Calculated properties

Compound	Symmetry	System	observed	Method	Remark	Result
NiSbSc2	No. 38	-	-	HSE06	-	transverse speed of sound in a polycrystal 3.103 km/s; elastic Debye temperature 378.2 K
strontium disulfide (SrS2)	No. 71	-	-	HSE06	-	energy of formation -1.47 eV/atom
CGeSi	No. 44	-3% [100] uniaxial strain	-	HSE12	-	energy relative to the unstrained cell 12.55 meV/atom; uniaxial stress, positive in tension -9.232 GPa
CoFe2Sn	No. 216	-	-	PBEsol	-	elastic constant C12 163.7 GPa; elastic constant C44 111.4 GPa; largest spin moment on one atom 2.727 μB; Poisson's ratio (Hill average) 0.335; longitudinal speed of sound in a polycrystal 5.435 km/s; transverse speed of sound in a polycrystal 2.707 km/s
Pd5In	P-6m2	-	-	PET-MAD-S 1.6 (machine-learned potential)	-	bulk modulus 143 GPa
Cu3Au-type Pt3Zn	-	lattice fixed to that of CoPt3	-	SevenNet-0 (machine-learned potential)	-	lowest optical phonon at the zone centre (negative if imaginary) 93.87 cm⁻¹
Ba3HfO9Ti2	No. 164	-	-	r²SCAN	-	highest zone-centre vibration of the computed cell 778.1 cm⁻¹
InGa3PSb3	P3m1	-1% uniaxial strain along [1-100]	-	r²SCAN	-	volume 28.0 Å³/atom
TlHSe	P-1	-	-	rVV10	without LO-TO splitting	top optical phonon 4242 cm-1
BaS2	Immm	-	BaS2 (C2/c): highest zone-centre phonon 474 cm⁻¹ (nanostructure, Raman)	HSE06	without LO-TO splitting	top optical phonon 503 cm-1
Ga2N3Sc	No. 71	-	-	RPA@r2SCAN	-	energy of formation -0.78 eV/atom
BaCaNi2Sb4V2	No. 21	-	-	r2SCAN+rVV10	-	energy of formation -0.48 eV/atom